[PBEsol] HfWTi2O8 in Imm2, uniaxial strain ∥ [010]: -2.4%: volume = 11.0 Å³ per atom
[PBEsol] Cd2Zn2S3Se in P3m1, +3.6% uniaxial strain along [1-100]: volume = 23.0 Å³ per atom
[PBEsol] Sr2Pd2Mg in C2/c: volume = 24.9 Å³ per atom
[PBEsol] Mo4GaSe4S4 in Cm: volume = 18.5 Å³ per atom
[r2SCAN] Li2RhIn in F-43m: volume = 15.4 Å³ per atom
[PW91] NiAs-type SnCu: volume = 19.3 Å³ per atom; vs experimental value: volume = 19.33 Å³/atom (diffraction)
[PBEsol] CsCl-type ScAl: volume = 18.7 Å³ per atom
[LDA] α-LiAlO2: volume = 7.8 Å³ per atom; vs experimental value: LiAlO2 (P41212): volume = 10.43 Å³/atom (345 K, diffraction)
[PBE+D3(BJ)] TaTiS3Te in P3m1, at p = 0.5 GPa: volume = 20.2 Å³ per atom
[PBEsol] Sr2HfZrO6 in Fm-3m: volume = 13.9 Å³ per atom
[PBEsol] Zr4WC5 in R-3m: volume = 12.1 Å³ per atom
[PBE] TaW3Si8 in C2/m: volume = 13.9 Å³ per atom